DFT results

| crystal | symmetry | system | method | remark | result | observed |
|---|---|---|---|---|---|---|
| tetragonal Al2BAs3 | I-4m2, #119 | - | DFT-PBEsol | - | volume per atom 19.7 Å³/atom | - |
| cubic Zr6AgIn | Pm-3, #200 | Ga at the In position, 1 out of 4 | vdW-DF2 | doubtful: it includes the strain energy of another functional's geometry | ΔE_sub -0.45 eV | - |
| triclinic Cd3Hg3S5Se | P1, #1 | neutral Cd monovacancy (site 3 of 3), 36 atoms per supercell, pure elements as reference | DFT-PBEsol | - | E_form 3.47 eV | - |
| trigonal CdZn2STe2 (11-20) | P3m1, #156 | 4.2 Å thick | PBEsol+D3(BJ) | - | electron affinity (EA) 3.10 eV | - |
| monoclinic Fe5Co3B8 | Cm, #8 | - | PBEsol+DMFT | - | max. long-lived d moment (PM state) 0.802 μ_B; largest instantaneous d-shell magnetic moment 1.818 μ_B; m*/m_band 1.857 | - |
| Ti3Mo2Pt | Cmmm | (010) surface, 13.2 Å film | DFT-PBEsol | - | work function Φ 4.37 eV | - |
| TlSe-type InGaSe2 | - | - | DFT (r2SCAN) | - | volume per atom 26.1 Å³/atom | - |
| monoclinic Ge4Si (100) | C2/m, #12 | 5.7 Å layer with hydrogen surface passivation | HSE06@PBE | - | VBM depth below vacuum 5.39 eV | - |
| tetragonal Sc2V2Ge2N | I4/mmm, #139 | - | DFT (r2SCAN) | - | DOS within ~0.4 eV of E_F 0.777 states/eV per atom | - |
| orthorhombic NiAu2CuSn2 | Immm, #71 | - | hybrid DFT (HSE06) | doubtful: it includes the strain energy of another functional's geometry | ΔE_f -0.10 eV per atom | - |
| tetragonal BaCu2GaS4 | I-42m, #121 | neutral C at an interstitial site, 32 atoms per supercell | optB88-vdW | - | DOS within ~0.4 eV of E_F 0.332 states/eV per atom | - |
| tetragonal TiNb2Mo2Co | I4/mmm, #139 | - | r²SCAN+rVV10 | - | volume per atom 15.4 Å³/atom | - |
| orthorhombic AuCu2Zn (110) | Pmm2, #25 | 8.7 Å thick | vdW-DF-C09 | doubtful | DOS within ~0.2 eV of E_F 0.309 states/eV per atom | - |
| tetragonal Sc4AsS3 | I4/mmm, #139 | - | hybrid DFT (HSE06) | - | DOS within ~0.4 eV of E_F 0.394 states/eV per atom | - |
| WIr3 | Pmmn | (100) surface, 8.7 Å film | hybrid DFT (HSE06) | doubtful: it includes the strain energy of another functional's geometry | E_surf 3.02 J/m2 | - |
| monoclinic InGa4P4As (010) | Cm, #8 | 5.9 Å thick | hybrid DFT (HSE06) | - | electron affinity (EA) 4.67 eV | - |
| CuAl2-type Ta2Ni | - | - | SevenNet-l3i5 (machine-learned potential) | - | volume per atom 15.7 Å³/atom | volume 15.69 Å³/atom (diffraction) |
| orthorhombic Sc4AsBi3 | Cmmm, #65 | - | PET-MAD-S 1.6 (machine-learned potential) | - | volume per atom 25.4 Å³/atom | - |
| trigonal Mg3Y3PdCuGa | P3, #143 | - | DFT (r2SCAN) | - | unit cell dimension a 7.469 Å; unit-cell edge length c 4.072 Å | - |
| orthorhombic AlIn2N2P | Imm2, #44 | - | MACE-MPA-0 (machine-learned potential) | - | volume per atom 16.9 Å³/atom | - |
| trigonal InSnVBr6 | P312, #149 | Cl at the Br position, 1 out of 18 | DFT-PBEsol | - | total spin moment m_s of the cell 6 μ_B; maximum spin magnetic moment on a single atom 2.000 μ_B | - |
| orthorhombic Cu4Al7NiO16 | Cmm2, #35 | pair in the close arrangement | r²SCAN+rVV10 | doubtful: it includes the strain energy of another functional's geometry | pairwise interaction energy ΔE_int (positive = repulsive) 0.518 eV | - |
| trigonal Ca2Bi2Se5 | P-3m1, #164 | Cd at the Bi position, 1 out of 8 | r²SCAN+D3(BJ)-ATM | - | calculated width of the largest electronic gap close to E_F 1.320 eV; calculated E_LUMO − E_HOMO 0.000 eV | - |
| rhombohedral Al4Hf2ZrC6 | R-3m, #166 | neutral Zr antisite on the Hf site, 52 atoms per supercell, pure elements as reference | hybrid DFT (HSE06) | doubtful: it includes the strain energy of another functional's geometry | E_form 0.07 eV | - |
| orthorhombic La3Ni2Ge2 | Immm, #71 | - | DFT-PBEsol | - | ΔE_f -0.65 eV per atom | - |
| SrPd2In | P63/mmc | (10-10) surface, 11.9 Å film | MS1 | - | work function Φ 3.34 eV | - |
| Ba2CoB2O6 | C2/m | (010) surface, 7.9 Å film | PBEsol+U | not the ground state; doubtful: it includes the strain energy of another functional's geometry | E_surf 1.03 J/m2 | - |
| TiCuAl | P-6m2 | - | vdW-DF-C09 | doubtful: it includes the strain energy of another functional's geometry | ΔE_f -0.28 eV per atom | - |
| monoclinic Y2PtGa2 (010) | C2/m, #12 | 6.4 Å thick | hybrid DFT (HSE06) | doubtful: it includes the strain energy of another functional's geometry | E_surf 1.55 J/m2 | - |
| tetragonal Mo4Rh5Zn (110) | P4/mmm, #123 | 7.7 Å thick | hybrid DFT (HSE06) | - | calculated E_gap 0.00 eV | - |
| tetragonal Sr2MnSi2O7 | P-421m, #113 | - | DFT (r2SCAN) | - | maximum spin magnetic moment on a single atom 4.203 μ_B | - |
| florenskyite (TiFeP) | - | (001) slab, 10.1 Å thick | PET-OMat-S (machine-learned potential) | - | E_surf 2.43 J/m2 | - |